DFT results

With r²SCAN+U, we obtain for monoclinic uranium plutonium oxide (U2Pu3O10) [C2/m, #12] a U local moment of 1.56 μB.
Calculations on trigonal CoNa2O8RaV2 [P-3, #147] with r²SCAN+U yield a Co local moment of 2.62 μB and a V local moment of 0.04 μB.
With r2SCAN, we obtain for orthorhombic CrCo2Ni5 intermetallic [Pbam, #55] a Cr local moment of -2.54 μB and a Co local moment of 1.88 μB.
With r²SCAN+U, we obtain for monoclinic strontium cerium plutonium oxide (Sr2CePuO6) [P2_1/c, #14] a Ce local moment of 0.04 μB and a Pu local moment of 3.55 μB.
Calculations on hexagonal Y166 (YMn6Sn6) [P6/mmm, #191] with r2SCAN yield an Y local moment of -0.23 μB and a Mn local moment of 3.73 μB. In experiments on YMn6Sn6 (P6/mmm), the ordered moment is 2.26 μB (single crystal, for Mn, 3 K, saturation magnetization per Mn).
With r²SCAN+U+rVV10, we obtain for monoclinic CrCsF6H2 [C2/c, #15] a Cr local moment of 2.38 μB.
With r2SCAN, we obtain for Li2USnSe4 [P2/m] a U local moment of 2.02 μB.
With r2SCAN, we obtain for orthorhombic CoNi14Cu intermetallic [Amm2, #38] a Co local moment of 2.04 μB.
Calculations on monoclinic thallium lead plutonium bromide (TlPb2PuBr8) [P2/m, #10] with r²SCAN+U yield a Pu local moment of 4.81 μB.
With r²SCAN+U, we obtain for cubic strontium iron tin oxide (Sr2FeSnO6) [Fm-3m, #225] a Fe local moment of 3.57 μB.
Calculations on trigonal CuO8S2Tl [P-3, #147] with r²SCAN+U yield a Cu local moment of 1.02 μB.
Calculations on tetragonal magnesium cobalt iron oxide (Mg30CoFeO32) [P4/mmm, #123] with r²SCAN+U yield a Co local moment of -2.61 μB and a Fe local moment of 3.46 μB.
With r2SCAN, we obtain for tetragonal iron rhodium zinc silicide (FeRh4Zn2Si) [P4/mmm, #123] a Fe local moment of 3.46 μB, a Rh local moment of 0.33 μB and a Si local moment of -0.03 μB.
Calculations on monoclinic C4H10Cl4MoO2 [Cc, #9] with r²SCAN+rVV10 yield a Mo local moment of 1.20 μB.
Calculations on Mn3Fe2Ge3 [P63/mcm] with r2SCAN yield a Mn local moment of 3.45 μB, a Fe local moment of 2.38 μB and a Ge local moment of -0.14 μB.
Calculations on monoclinic CsGeI6Np [C2, #5] with r²SCAN+U yield a Np local moment of 3.87 μB.